First-principles data

Formula & Space group & Method & Result & lab value \\
\hline
MnVO4 & C2/c & r2SCAN meta-GGA & largest atomic magnetic moment 3.22 μ_B; magnetic polarization J 0.00 T; energy by which FM order is favored over the best competing order -8 meV per magnetic atom & - \\
Mg2NiO3 & C2/m & r2SCAN meta-GGA & largest atomic magnetic moment 1.64 μ_B; magnetic polarization J 0.00 T; energy by which FM order is favored over the best competing order -3 meV per magnetic atom & - \\
AlTi2V2N3 & P6_3/mmc & r2SCAN meta-GGA & largest atomic magnetic moment 0.92 μ_B; magnetic polarization J 0.00 T; absolute value of the spin polarization at EF 0.00 %; energy by which FM order is favored over the best competing order -53 meV per magnetic atom & - \\
Sr2CoSi2O7 & P-421m & r2SCAN+U & largest atomic magnetic moment 2.51 μ_B; magnetic polarization J 0.00 T; energy by which FM order is favored over the best competing order -3 meV per magnetic atom & ordered moment 2.86 μB (single crystal, for Co, 2.3 K, single-crystal neutron diffraction), saturation moment per atom 0.2917 μB (single crystal, in a saturating field, 2 K, high-field magnetization up to 32 T) \\